Task: estimate the DFT-HSE06 result for a (001) slab of rocksalt zirconium nitride (space group Fm-3m, cubic) (9.1 Å film).
Answer: theoretical VBM–CBM gap 0.00 eV
Measurements on bulk ZrN (NaCl type, Fm-3m) find a band gap of 0 eV (a metal, no gap).

Task: estimate the rev-vdW-DF2 result for Fe substituting for V (next to 3 Ge and 7 Si) in V2Mo2Ge3Si5 (space group Amm2) (1 in 6) (remark: doubtful: it includes the strain energy of another functional's geometry).
Answer: energy of substitution 0.84 eV

Task: estimate the HSEsol+SOC result for Mo2Ta3W (space group Cmmm, orthorhombic).
Answer: theoretical VBM–CBM gap 0.00 eV

Task: estimate the OFR2 result for Al3IrNi2Y3 (space group P31m, trigonal).
Answer: density of states N(E) averaged over approximately EF ± 0.4 eV 0.767 states/eV per atom

Q: What does DFT-PBEsol give for GdKTe2 (space group R-3m, rhombohedral)?
A: The volume per atom is 34.9 Å^3/atom.
In the lab, GdKTe2 (R-3m) shows a volume of 35.66 Å³/atom (diffraction).

Task: estimate the DFT-PBEsol result for a neutral vacant Mo site (site 2 of 2) in As3Mo3Rb2 (space group P-6m2, hexagonal) (32-atom cell).
Answer: density of states N(E) averaged over approximately EF ± 0.4 eV 0.456 states/eV per atom

Task: estimate the r2SCAN-L result for a neutral interstitial C atom in Ag6CaIn6 (space group C2/m, monoclinic) (26-atom cell).
Answer: density of states N(E) averaged over approximately EF ± 0.4 eV 0.326 states/eV per atom

Task: estimate the vdW-DF2 result for Pb substituting for Li in LiUO3 (space group R3c) (1 in 8).
Answer: theoretical widest DOS gap near the Fermi level EF 0.757 eV and theoretical occupied-unoccupied gap 0.000 eV

Task: estimate the DD-r2SCANH result for pyrochlore lutetium titanate (space group Fd-3m, cubic).
Answer: absorption edge at α = 10 μm⁻¹ 4.900 eV, optical reflectivity at a wavelength of 589 nm 14.38 %, real refractive index (589 nm) 2.222, optical constant k at λ = 589 nm 0.000, real refractive index (193 nm) 2.007 and optical constant k at λ = 193 nm 1.127

Task: estimate the DFT-r2SCAN result for a neutral vacant Cr site (site 2 of 3) in pseudo-hollandite Cr5S8Tl (28-atom cell, from the pure elements) (remark: not the ground state).
Answer: formation enthalpy 4.17 eV

Q: What does DFT-HSE06 give for Y substituting for Mo in molybdenum diphosphide (space group Cmc2_1, orthorhombic) (1 in 12)?
A: The energy of substitution is 1.35 eV.

Task: estimate the DFT-r2SCAN result for a neutral vacant In site (site 1 of 2) in Au12CrIn3 (space group P4/mmm, tetragonal) (32-atom cell, from the pure elements).
Answer: formation enthalpy 0.72 eV

Task: estimate the HISS result for a freestanding sheet of AcFI2.
Answer: electron affinity (EA) 2.95 eV

Q: What does optB88-vdW give for Cl8HfZr3 (space group Cm, monoclinic) (remark: doubtful)?
A: The hole effective mass mh* harmonically averaged over directions is 0.675 m_e.

Q: What does r2SCAN+SOC give for tysonite-type bismuth trifluoride?
A: The theoretical VBM–CBM gap is 4.80 eV.

Q: What does r2SCAN+SOC give for Ta substituting for Ti (site 1 of 3) in GeTi5 (space group C2/m, monoclinic) (1 in 30) (remark: doubtful: it includes the strain energy of another functional's geometry)?
A: The energy of substitution is 0.53 eV.

Q: What does DFT-r2SCAN give for a (11-20) slab of Al3Ga2P5 (space group R3m, rhombohedral) (5.8 Å film)?
A: The electron affinity (EA) is 5.03 eV.

Task: estimate the rev-vdW-DF2 result for LaY3Te4 (space group Cmmm).
Answer: density of states N(E) averaged over approximately EF ± 0.4 eV 0.599 states/eV per atom

Task: estimate the DFT-r2SCAN result for Ni substituting for Ru (next to 7 Al, 6 Ru and 1 Ta) in Al5Ru6Ta (space group C2/m, monoclinic) (1 in 18).
Answer: energy of substitution -0.11 eV

Q: What does DFT-PBEsol give for Hg substituting for Zn in Y4ZnSe3 (space group Pm-3m) (1 in 4) (remark: doubtful)?
A: The energy of substitution is -0.48 eV.

Q: What does r2SCAN+SOC give for Se substituting for Sb (next to 3 Al and 1 Ga) in Al3Ga5Sb8 (space group Cmm2, orthorhombic) (1 in 16) (remark: doubtful: it includes the strain energy of another functional's geometry)?
A: The energy of substitution is -0.01 eV.

Task: estimate the OFR2 result for Hf8Ti (space group P6/mmm, hexagonal).
Answer: volume per atom 21.0 Å^3/atom

Q: What does DFT-PBEsol give for N substituting for O (site 1 of 3) in LaMoO4F (space group C2/m) (1 in 16)?
A: The total magnetic moment per cell is 1 μ_B and the maximum local spin moment is 0.495 μ_B.

Q: What does rVV10 give for Hf2P5Ti2 (space group C2/m, monoclinic)?
A: The volume per atom is 18.6 Å^3/atom.

Task: estimate the rVV10+SOC result for Co3Ga (space group Pm-3m, cubic).
Answer: magnetic moment per atom 0.97 μB/atom

Q: What does HSE03 give for NbSSeSnTe2 (space group Pm, monoclinic)?
A: The density of states N(E) averaged over approximately EF ± 0.4 eV is 0.290 states/eV per atom.

Q: What does PET-OMAD-S (machine-learned potential) give for Ga4Se3Te3 (space group Cm)?
A: The Hill shear modulus is 18.73 GPa, the E_Hill is 45.63 GPa, the Poisson's ratio (Voigt–Reuss–Hill average) is 0.218, the polycrystalline longitudinal elastic wave velocity vl is 3.102 km s⁻¹, the shear sound speed (polycrystalline) is 1.862 km s⁻¹ and the Debye temperature (elastic) is 202.9 K.

Task: estimate the AM05 result for a (100) slab of Ba3Rh (space group Cmcm, orthorhombic) (10.6 Å film).
Answer: density of states N(E) averaged over approximately EF ± 0.2 eV 0.786 states/eV per atom

Task: estimate the DFT-PBEsol result for Ga substituting for Al in Al2La3 (space group P4/mbm, tetragonal) (12.5% Ga).
Answer: density of states N(E) averaged over approximately EF ± 0.4 eV 1.282 states/eV per atom

Q: What does PBEsol+SOC give for Cu3NiO4 (space group Fmmm, orthorhombic)?
A: The density of states N(E) averaged over approximately EF ± 0.4 eV is 0.583 states/eV per atom, the maximum local spin moment is 0.264 μ_B and the magnitude of the largest atomic orbital magnetic moment is 0.011 μ_B.

Task: estimate the DFT-r2SCAN result for Re5Ta2 (space group C2/m, monoclinic).
Answer: avg. distance from Re to its 8 NNs 2.730 Å

Q: What does DFT-HSE06 give for Si substituting for Al in AlRu4Ta3 (space group P4/mmm, tetragonal) (1 in 4)?
A: The density of states N(E) averaged over approximately EF ± 0.4 eV is 0.341 states/eV per atom.